1. HfTaCN in P4/mmm: MACE-MPA-0 (machine-learned potential) volume 11.5 Å³/atom
2. rock-salt CaS, uniaxial [001] strain of +1%: PBEsol volume 22.5 Å³/atom [experiment: unstrained CaS (Fm-3m): volume 23.03 Å³/atom (diffraction)]
3. MgZnO2 in P3m1: LDA volume 11.3 Å³/atom
4. Heusler ScPd2Al in Fm-3m: LDA volume 15.2 Å³/atom
5. LaAl2Ge2 in P-3m1: PBEsol volume 22.0 Å³/atom [experiment: volume 22.43 Å³/atom (diffraction)]
6. AgCuRu in P3m1: PBEsol volume 13.8 Å³/atom
7. LaCu2 in P6/mmm, at 10 GPa: optB88-vdW volume 18.6 Å³/atom [experiment: LaCu2 (P6/mmm) at ambient pressure: volume 20.81 Å³/atom (diffraction)]
8. gray antimony (Sb), uniaxial [1-100] strain of -0.5%: MACE-MPA-0 (machine-learned potential) (remark: doubtful: it relaxed to a cell whose proportions differ from the given one's by over 8%) volume 32.3 Å³/atom [experiment: unstrained Sb (R-3m): volume 29.99 Å³/atom (78 K, diffraction)]
9. InAl2P2As in I-4m2, ε_biax = +1.5% in the (001) plane: revTPSS volume 23.3 Å³/atom
10. MgZn3S4 in P-43m: PET-MAD-S 1.6 (machine-learned potential) volume 20.3 Å³/atom
11. PtCu2 in Immm: PET-OMAD-S (machine-learned potential) volume 12.6 Å³/atom
12. Cs2NaVCl6 in Fm-3m: PBEsol volume 26.8 Å³/atom [experiment: volume 27.72 Å³/atom (296 K, diffraction)]